First-principles data

* NiMn₂O₄ (space group No. 91): r²SCAN+U volume 11 Å³ per atom [expt.: NiMn2O4 (Fd-3m): volume 10.77 Å³/atom (diffraction)]
* LaTiTaO₆ (space group No. 149): r²SCANh volume 13 Å³ per atom
* Li2Bi2O5 (space group C2/m): DFT-r2SCAN volume 14 Å³ per atom
* Au₂PbP₂ (space group No. 63): r²SCAN+rVV10 volume 21 Å³ per atom [expt.: volume 20.64 Å³/atom (diffraction)]
* AlCr₁₂Rh₇O₄₈ (space group No. 146): r²SCAN+U volume 15 Å³ per atom
* ScTiRu2 (space group P4/mmm): DFT-PBEsol volume 15 Å³ per atom
* NaBC (space group P63/mmc): r²SCAN+rVV10 volume 9 Å³ per atom
* MoRhSi₂ (space group No. 4): DFT-r2SCAN volume 14 Å³ per atom
* Cu3Au-type HfPt₃: DFT-r2SCAN volume 16 Å³ per atom [expt.: HfPt3 (P63/mmc): volume 15.83 Å³/atom (diffraction)]
* Ca₂FePdH₆ (space group No. 225): DFT-r2SCAN volume 9 Å³ per atom
* YSc₂Au₃Sb₄ (space group No. 122): r²SCAN+rVV10 volume 23 Å³ per atom
* Zn₂Ga₉AlSiAs₂Te₁₁Se₂ (space group No. 1): r²SCAN+rVV10 volume 28 Å³ per atom
* GaGeSiP (space group No. 9): r²SCAN+rVV10 volume 20 Å³ per atom
* Ge₂Te₃ (space group No. 166): DFT-PBEsol volume 26 Å³ per atom
* ferroelectric perovskite CdTiO₃ (space group No. 33): DFT-r2SCAN volume 11 Å³ per atom [expt.: volume 11.03 Å³/atom (diffraction)]
* Ta₅Sn₂Ge (space group No. 140): DFT-r2SCAN volume 18 Å³ per atom
* ordered Cd₀.₅Zn₀.₅Sb₂ (space group No. 76): DFT-r2SCAN volume 33 Å³ per atom
* Ni₄Nb₂O₉ (space group No. 52): r²SCAN+U volume 11 Å³ per atom [expt.: Ni4Nb2O9 (Pbcn): volume 10.57 Å³/atom (diffraction)]
* ordered PbSe₀.₇₅S₀.₂₅ (space group No. 221): r²SCAN+rVV10 volume 28 Å³ per atom
* CsLu₂TaO₆ (space group No. 12): r²SCANh volume 20 Å³ per atom
* MgHf₃N₄ (space group No. 194): DFT-r2SCAN volume 11 Å³ per atom
* B₂O₃ (space group No. 19): HSE06+D3 volume 10 Å³ per atom [expt.: B2O3 (P3121): volume 9.05 Å³/atom (diffraction)]
* CaTh3C6 (space group R3c): DFT-r2SCAN volume 16 Å³ per atom
* Sm7ScMo6O30 (space group R-3): r²SCAN+U volume 12 Å³ per atom
* PbSb₂Te₄ (space group No. 166): HSE06+D3 volume 31 Å³ per atom
* Fe₂ZnAl₃ (space group No. 38), spin-paired calculation: DFT-r2SCAN volume 12 Å³ per atom
* HfW₂O₈ (space group No. 12): DFT-HSE06 volume 17 Å³ per atom
* ordered Ge₁.₅Si₀.₅Te₃ (space group No. 146): r²SCAN+rVV10 volume 34 Å³ per atom
* Lu₃TaO₇ (space group No. 20): DFT-r2SCAN volume 13 Å³ per atom
* LiSr₂As (space group No. 160): r²SCAN+rVV10 volume 33 Å³ per atom
* YZr₅O₁₂ (space group No. 1): DFT-r2SCAN volume 12 Å³ per atom
* KNaSb₂Se₄ (space group No. 13): r²SCAN+rVV10 volume 29 Å³ per atom